Calculated properties

KLiO (space group Cmce, no. 64), (0 0 1) facet, t_film = 6.4 Å; DFT (PBEsol); specific surface energy: 0.77 J m-2
VW (space group P4/nmm, no. 129), (0 0 1) facet, t_film = 12.2 Å; r²SCAN+SOC; density of states within about 0.2 eV of the Fermi energy: 1.092 states/eV per atom
Zr4CoGa (space group P4/mcc), (101) surface, 4.1 Å film; DFT (r2SCAN); density of states within about 0.2 eV of the Fermi energy: 1.103 states/eV per atom
γ-InSe (space group R3m); r²SCAN0; calculated largest spacing between adjacent energy levels near the Fermi level: 2.027 eV; calculated energy of the lowest unoccupied state relative to the highest occupied state: 2.027 eV; vs observed: band gap = 1.22 eV (modulated reflectance at room temperature)
AgO4Ru (space group P-1, no. 2); hybrid DFT (HSE06) (remark: doubtful: it includes the strain energy of another functional's geometry); formation energy per atom: -0.34 eV per atom
AlAsInSb (space group Pmn21, no. 31), (1 1 0) facet, t_film = 11.2 Å; hybrid DFT (HSE06); average nearest-neighbour interatomic distance: 2.536 Å; vertical distance between the film's topmost and bottommost nuclei: 9.479 Å; shortest nearest-neighbor distance: 2.428 Å
Au6Si (space group P4/mmm, no. 123), Cu incorporated on the Au sublattice (site 2 of 3), substitution level 1/24; MS-B86bl; density of states within about 0.4 eV of the Fermi energy: 0.314 states/eV per atom
BaPd2GaSb (space group P4/nmm); DFT (PBEsol); atomic volume: 22.1 Å³ per atom